First-principles data

Formula; Space group; Functional; Computed energy gap [eV]; measured
GeSiO4; No. 113; hybrid DFT (HSE06); 5.31; -
double perovskite Rb2AgSbCl6; -; hybrid DFT (HSE06); 2.24; -
RbPb2Ta3O10; No. 38; hybrid DFT (HSE06); 3.56; -
pyrite platinum pernitride; -; DD-r2SCANH with spin-orbit coupling; 1.95; -
orthorhombic MgSiN2; Pna21; hybrid DFT (HSE06); 5.58; band gap = 5.6 eV (X-ray emission and absorption)
Cs2Mg3W4O16; No. 122; hybrid DFT (HSE06); 6.67; -
BaPbF4; No. 123; DFT (r2SCAN); 4.44; -
strontium hydride chloride (SrHCl); No. 129; hybrid DFT (HSE06); 5.05; -
Na6HSe2Cl; No. 225; hybrid DFT (HSE06); 3.67; -
Lu3GaZr2F20; P1; hybrid DFT (HSE06); 8.45; -
RbCl3; No. 205; G0W0 with spin-orbit coupling; 5.82; -
BaYCuSe3; No. 63; hybrid DFT (HSE06); 1.77; -
sodium thiophosphate (Na3PS4); No. 217; hybrid DFT (HSE06); 3.33; Na3PS4 (P-421c): band gap = 4.05 eV (powder, UV-vis diffuse reflectance)
Sb4O5Br2; No. 14; hybrid DFT (HSE06); 3.25; band gap = 3.4 eV (powder, UV-vis absorption edge)
TlYS2; No. 166; hybrid DFT (HSE06); 2.05; -
KHgSb; No. 129; DFT (r2SCAN); 0.00; KHgSb (P63/mmc): band gap = 0.2 eV (roughly, an indirect gap, at 10 K, by angle-resolved photoemission, on a single crystal)
YIr2Si2; No. 129; DFT (r2SCAN); 0.00; band gap = 0 eV (a metal, no gap)
cesium calcium bromide (CsCaBr3); No. 62; DD-r2SCANH with spin-orbit coupling; 7.44; -
Na5CN2; No. 166; DFT (r2SCAN); 0.00; -
BaMg2N2; No. 164; hybrid DFT (HSE06); 1.94; -
Na2H2SeS; No. 26; hybrid DFT (HSE06); 3.80; -
HgC2N3; No. 2; optB86b-vdW; 2.68; -
In4As2Se3; No. 1; DFT (r2SCAN); 0.90; -
RbNa3TiS4; No. 215; hybrid DFT (HSE06); 3.80; -